Calculated properties

HSE06 gives KTaF6 (R-3) an atomic volume of 24 Å^3/atom. rVV10 predicts that HfZrTiS6 (P3m1) (remark: doubtful) has a CBM effective mass of 1.02 m_e. LDA gives Mg3 Ni1 Rh2 (Cmmm) an atomic volume of 14 Å^3/atom. PBEsol predicts that wurtzite GaAs has an atomic volume of 23 Å^3/atom. Experiment gives GaAs (F-43m) a volume of 22.59 Å³/atom (diffraction). HSE06+D3(BJ) gives TaMoSe3Te (P3m1) a density of states within about 0.2 eV of the Fermi energy of 0.373 states/eV per atom. PET-OMAD-S (machine-learned potential) gives Cl3 In1 K1 (R3) an atomic volume of 31 Å^3/atom. PBEsol gives Cd5 Se6 Sr1 (C2/m) (remark: doubtful) a low-frequency dielectric constant of 43. PET-MAD-S 1.6 (machine-learned potential) predicts that Rb4PdPtH4 (Cmmm) has a ΔH_f of -0.3 eV atom⁻¹. vdW-DF3-opt1 predicts that Al2 As4 Sn1 Zn1 (I-42m) has an atomic volume of 24 Å^3/atom. SG4 predicts that Cd1 La1 (Cmcm) has an atomic volume of 28 Å^3/atom. When Cd1 La1 (Pm-3m) is measured, the volume is 29.66 Å³/atom (diffraction). MS1 gives Ga2 Se1 Y2 (C2/m) a density of states within about 0.4 eV of the Fermi energy of 0.237 states/eV per atom. r2SCAN gives Bi2 Li2 O2 S1 Se1 (P4mm) (remark: doubtful: it includes the strain energy of another functional's geometry) a ΔH_f of -1.2 eV atom⁻¹. r2SCAN predicts that Be2 Cd1 S4 Zn1 (P3m1) has an atomic volume of 18 Å^3/atom. PBEsol+U gives As2 Eu1 Ni1 V1 (I-4m2) an atomic volume of 18 Å^3/atom. r2SCAN gives Pd2 Pt1 Ti1 (Cmcm) a density of states within about 0.2 eV of the Fermi energy of 0.321 states/eV per atom. RPA@r2SCAN gives VTaC (R3m) a ΔH_f of -0.5 eV atom⁻¹. r2SCAN gives PdCd (P4/mmm) an ab-plane ρ × λ of 14.58 10⁻¹⁶ Ω m² and a ρλ product along [001] of 8.422 10⁻¹⁶ Ω m². PET-OMAD-S (machine-learned potential) gives Pt1 S4 Sn1 (P2/m) a lowest optical phonon frequency at Γ (imaginary shown as negative) of 46.85 cm-1. SevenNet-0 (machine-learned potential) predicts that Br2 Cl1 In1 Mg1 (P4/mmm) (+3% uniaxial strain along [110], other dimensions held) has a strain energy per atom of 3.116 meV atom⁻¹ and a stress along the uniaxial loading direction (positive for tension) of 1.131 GPa. r2SCAN predicts that Br2 Li5 N1 (Immm) (+3.38% shear strain between [010] and [100]) has a calculated direct band gap of 2.896 eV. r2SCAN predicts that Al4 Ge1 Hf1 O10 (Amm2) has a ρ_calc of 5.158 g cm⁻³, a mean distance to the closest neighbouring atom of 1.850 angstrom, a lattice parameter a of 9.865 angstrom, a b lattice parameter of 3.590 angstrom, a length of lattice vector c of 9.437 angstrom and an average Hf-site bond length (6 nearest neighbors) of 2.071 angstrom. optB86b-vdW gives Al1 In1 Li2 Se4 (I-4) (remark: doubtful: it includes the strain energy of another functional's geometry) a ΔH_f of -1.0 eV atom⁻¹. GFN1-xTB (tight binding) gives hexagonal BN (+0.5% uniaxial strain along [11-20]) a lowest optical phonon frequency at Γ (imaginary shown as negative) of 10.98 cm-1. PBE0 predicts that In1 O6 Y1 Zn3 (R3m) has a calculated VBM–CBM gap of 3.1 eV. r2SCAN gives C1 Ge5 Si2 (Pmm2) a density of states within about 0.2 eV of the Fermi energy of 0.054 states/eV per atom. HSE06 gives Hf1 Si1 Zr1 (Ima2) an atomic volume of 19 Å^3/atom. HSE06 predicts that As4 Ca1 Mg5 (P-3m1) (-1.5% biaxial strain in the (10-10) plane) (remark: without LO-TO splitting) has a highest-frequency Γ mode without LO–TO splitting of 295 cm-1. HISS gives Ba2Al6BiSb (Amm2) an atomic volume of 26 Å^3/atom. PBEsol predicts that Cu2 Ge1 Hg1 S2 Te2 (C2) (+2% biaxial strain in the (010) plane, other dimensions held) has a calculated VBM–CBM gap of 0.0 eV. LDA+U predicts that Eu1 Ni2 Si2 (I4/mmm) has a magnetization M of 0.0 μB/atom. PBEsol gives C1 Ge13 (I-4m2) a lowest optical phonon frequency at Γ (imaginary shown as negative) of 47.83 cm-1. HSEsol gives S2 Se2 Ta1 W1 (P3m1) (+3% biaxial strain in the (0001) plane) a calculated VBM–CBM gap of 0.0 eV.